Within HSE, Ge1 K2 Na2 O4 (space group C2/m, no. 12) (remark: without LO-TO splitting) is found to have a highest phonon wavenumber at q = 0 (without LO–TO splitting) of 562 cm-1. Al1 O2 S1 Y1 (space group P4mm, no. 99) (with the lattice vectors of BiAlO2S) was studied in BLYP (remark: without LO-TO splitting), where its highest phonon wavenumber at q = 0 (without LO–TO splitting) equals 531 cm-1. In2AlGaPAs3 (space group Cm) was studied in r²SCAN (remark: without LO-TO splitting), where its highest phonon wavenumber at q = 0 (without LO–TO splitting) equals 385 cm-1. Within r²SCAN, As2 Ca1 Sr1 Zn1 (space group Cmc21, no. 36) ((100) in-plane biaxial strain of +1.6%, no out-of-plane cell relaxation) (remark: without LO-TO splitting) is found to have a highest phonon wavenumber at q = 0 (without LO–TO splitting) of 247 cm-1. Within AM05, pyrite-type SiO2 (space group Pa-3) (at 1.5 GPa) (remark: without LO-TO splitting) is found to have a highest phonon wavenumber at q = 0 (without LO–TO splitting) of 813 cm-1. In the lab, SiO2 (P42/mnm) at ambient pressure shows a highest zone-centre phonon of 966.2 cm⁻¹ (Raman). ordered Mg0.2Zn0.8S (space group I-4, no. 82) was studied in r2SCAN+D3(BJ)-ATM (remark: without LO-TO splitting), where its highest phonon wavenumber at q = 0 (without LO–TO splitting) equals 370 cm-1. CdB2GeO6 (space group R-3) was studied in GGA-PBEsol (remark: without LO-TO splitting), where its highest phonon wavenumber at q = 0 (without LO–TO splitting) equals 1229 cm-1. Within GGA-PBEsol, yttrium fluoroselenide (space group P4/nmm, no. 129) (remark: without LO-TO splitting) is found to have a highest phonon wavenumber at q = 0 (without LO–TO splitting) of 267 cm-1. beryllium selenide (space group P4/nmm, no. 129) (uniaxially strained by -0.5% along [100]) was studied in DFT-LDA (remark: without LO-TO splitting), where its highest phonon wavenumber at q = 0 (without LO–TO splitting) equals 624 cm-1. Experiment gives BeSe (F-43m) a highest zone-centre phonon of 501 cm⁻¹ (film, Raman scattering). As1 Na2 P1 Rb4 (space group P-6m2, no. 187) was studied in PET-MAD-S 1.6 (machine-learned potential) (remark: without LO-TO splitting), where its highest phonon wavenumber at q = 0 (without LO–TO splitting) equals 162 cm-1. Within AM05+SOC, Al2 Ru1 (space group I4/mmm, no. 139) (uniaxially strained by +1.5% along [001]) (remark: without LO-TO splitting) is found to have a highest phonon wavenumber at q = 0 (without LO–TO splitting) of 444 cm-1. Within HSE, Al1 Mo1 Ni1 W1 (space group F-43m, no. 216) (with the lattice vectors of TaMoNiAl) (remark: without LO-TO splitting) is found to have a highest phonon wavenumber at q = 0 (without LO–TO splitting) of 300 cm-1. Within r²SCAN, Hg1 Mg4 S1 Te4 (space group R3m, no. 160) (remark: without LO-TO splitting) is found to have a highest phonon wavenumber at q = 0 (without LO–TO splitting) of 360 cm-1. Within GGA-PBEsol, Au1 Bi1 S2 (space group R-3m, no. 166) (biaxially strained by -1.5% in the (0001) plane) (remark: without LO-TO splitting) is found to have a highest phonon wavenumber at q = 0 (without LO–TO splitting) of 397 cm-1. Within rVV10, H3S2 (space group P1) (at 1.5 GPa) (remark: without LO-TO splitting) is found to have a highest phonon wavenumber at q = 0 (without LO–TO splitting) of 2573 cm-1. RbZn2AlS4 (space group I-42m) was studied in PET-MAD-S 1.6+D3(BJ) (machine-learned potential) (remark: without LO-TO splitting), where its highest phonon wavenumber at q = 0 (without LO–TO splitting) equals 465 cm-1. Within GGA-PBEsol, Ag1 Ca1 H4 Rb1 (space group I4mm, no. 107) (with the lattice vectors of RbKCaH4) (remark: without LO-TO splitting) is found to have a highest phonon wavenumber at q = 0 (without LO–TO splitting) of 1476 cm-1. Pt1 Se6 Sn1 Ti1 (space group P312, no. 149) (pressurized to 6 GPa) was studied in optB88-vdW (remark: without LO-TO splitting), where its highest phonon wavenumber at q = 0 (without LO–TO splitting) equals 237 cm-1. In1 O1 Y3 (space group Pm-3m, no. 221) was studied in DFT-LDA (remark: without LO-TO splitting), where its highest phonon wavenumber at q = 0 (without LO–TO splitting) equals 427 cm-1. Within WC, Sc2O2S (space group P-3m1) (remark: without LO-TO splitting) is found to have a highest phonon wavenumber at q = 0 (without LO–TO splitting) of 507 cm-1. cotunnite hafnium oxide (space group Pnma, no. 62) (uniaxial [010] strain of -3%, laterally clamped) was studied in r²SCAN (remark: without LO-TO splitting), where its highest phonon wavenumber at q = 0 (without LO–TO splitting) equals 728 cm-1. Measurements on unstrained HfO2 (P21/c) find a highest zone-centre phonon of 773 cm⁻¹ (Raman scattering). Within PET-MAD-S 1.6+D3(BJ) (machine-learned potential), Al1 As6 In5 (space group P3m1, no. 156) (uniaxially strained by -1.5% along [1-100]) (remark: without LO-TO splitting) is found to have a highest phonon wavenumber at q = 0 (without LO–TO splitting) of 370 cm-1. lead dioxide (space group I41/amd, no. 141) (biaxially strained by -3% in the (100) plane) was studied in GGA-PBEsol (remark: without LO-TO splitting), where its highest phonon wavenumber at q = 0 (without LO–TO splitting) equals 685 cm-1. Experiment gives unstrained PbO2 (P42/mnm) a highest zone-centre phonon of 653 cm⁻¹ (Raman). Ge2Se3 (space group R-3m) was studied in DFT-LDA (remark: without LO-TO splitting), where its highest phonon wavenumber at q = 0 (without LO–TO splitting) equals 258 cm-1. gallium vanadate (space group F-43m, no. 216) (with the lattice vectors of AlVO4) was studied in PBEsol+U (remark: without LO-TO splitting), where its highest phonon wavenumber at q = 0 (without LO–TO splitting) equals 1094 cm-1. ordered Ga0.5Al0.5N (space group P3m1, no. 156) (pressurized to 9 GPa) was studied in GGA-PBEsol (remark: without LO-TO splitting), where its highest phonon wavenumber at q = 0 (without LO–TO splitting) equals 738 cm-1. Within HSE, tungsten diarsenide (space group P-6m2, no. 187) (remark: without LO-TO splitting) is found to have a highest phonon wavenumber at q = 0 (without LO–TO splitting) of 336 cm-1. Si2 Y3 (space group P4/mbm, no. 127) was studied in PET-OMat-S (machine-learned potential) (remark: without LO-TO splitting), where its highest phonon wavenumber at q = 0 (without LO–TO splitting) equals 316 cm-1. Within PET-OMAD-S (machine-learned potential), Ge2 La2 Se1 (space group R-3m, no. 166) (with the lattice vectors of La2Ge2Te) (remark: without LO-TO splitting) is found to have a highest phonon wavenumber at q = 0 (without LO–TO splitting) of 176 cm-1. Within r²SCAN, Al1 B2 P3 (space group P3m1, no. 156) (remark: without LO-TO splitting) is found to have a highest phonon wavenumber at q = 0 (without LO–TO splitting) of 760 cm-1. CsCuSe (space group Cmcm) was studied in PBE0+SOC (remark: without LO-TO splitting), where its highest phonon wavenumber at q = 0 (without LO–TO splitting) equals 326 cm-1. Cd3 Mg2 Se1 Te4 (space group R3m, no. 160) ((10-10) in-plane biaxial strain of +2.4%, no out-of-plane cell relaxation) was studied in r²SCAN (remark: without LO-TO splitting), where its highest phonon wavenumber at q = 0 (without LO–TO splitting) equals 283 cm-1.